Simulation summary

[r2SCAN+D3(BJ)] Mg5Zr4 (I4/mmm), -2% biaxial strain in the (110) plane: V/N = 22 Å^3/atom
[SevenNet-l3i5 (machine-learned potential)] UAsTe (#129): V/N = 25 Å^3/atom [expt.: volume = 25.36 Å³/atom (diffraction)]
[HSE06] Cs2NaFeI6 (#164): largest local magnetic moment (spin contribution) = 3.907 Bohr magnetons
[HSE06] NiAu2InBi (#156), on the lattice of PdAu2InBi: theoretical band-gap energy = 0.0 eV
[HSE06] ordered Ge0.75Sn0.25Se0.5Te0.5 (#99), -1.6% uniaxial strain along [110]: length of lattice vector a = 4.142 Å, c-axis length = 12.05 Å, volumetric mass density = 6.022 g/cm^3, mean nearest-neighbor separation = 2.707 Å, shortest Sn–X distance (X in the first shell) = 2.918 Å, longest Sn bond length in the first coordination shell = 3.147 Å
[MS-PBEl] Ir2Cu4Al9 (#164): theoretical band-gap energy = 0.0 eV
[HSE06] Zn6Te5S (#23): theoretical band-gap energy = 1.4 eV
[TM] MgP2 (#64): electron effective mass = 0.20 m0
[HSE06] ZrPt2In (#131): V/N = 18 Å^3/atom
[HSE06] CaPdO3 (P63mc) (remark: doubtful): theoretical band-gap energy = 3.4 eV
[vdW-DF2] CoAlGe (#129): magnetization M = 0.1 μB/atom
[HSE06] CsCdCoH6 (#149), at 9 GPa (remark: doubtful: two programs disagree under PBEsol): hole eff. mass (directional harmonic avg.) = 0.660 m0
[TASK] Fe2Pd3Ni3 (#6), +0.75% biaxial strain in the (001) plane: magnetization M = 1.2 μB/atom
[PBEsol] ScNi2Ga (#63): theoretical band-gap energy = 0.0 eV
[HSE06+D3(BJ)] CuGaAs2Se6 (#163), on the lattice of CuGaP2Se6: theoretical band-gap energy = 0.8 eV
[HISS] MnFe2Al4 (#166): theoretical band-gap energy = 0.0 eV
[r2SCAN] Co2TaAl (#123): V/N = 13 Å^3/atom
[vdW-DF-cx] Ti2Si2O7 (#12): magnetization M = 0.2 μB/atom
[TASK] krypton (#225): theoretical band-gap energy = 11.4 eV [expt.: Kr (solid): band gap = 11.6 eV (ionization to conduction band bottom)]
[rVV10] Cr2MoS2Se4 (#156): V/N = 20 Å^3/atom
[DD-PBE0] NaAg2GaCl6 (R3): theoretical lowest direct band-gap energy E_dir = 4.198 eV
[BLYP] B2 plutonium selenide: N(E) within ~0.2 eV of EF = 1.454 states/eV per atom, average vF = 1.291 10⁵ m/s, spin polarisation near the Fermi level = 93.19 %, isotropic shear modulus μ (Hill approximation) = 24.46 GPa, modulus of elasticity (Hill average) = 64.29 GPa, second-order elastic constant C11 = 103.7 GPa
[r2SCAN] Ga4Al2As3Sb3 (P3m1), +3% biaxial strain in the (0001) plane: length of lattice vector a = 4.310 Å, c-axis length = 20.25 Å, volumetric mass density = 4.706 g/cm^3, mean nearest-neighbor separation = 2.546 Å, shortest Ga–X distance (X in the first shell) = 2.457 Å, longest Ga bond length in the first coordination shell = 2.658 Å
[PBEsol] LiSc2OsO6 (#14), +1.5% biaxial strain in the (001) plane, other dimensions held: magnetization M = 0.3 μB/atom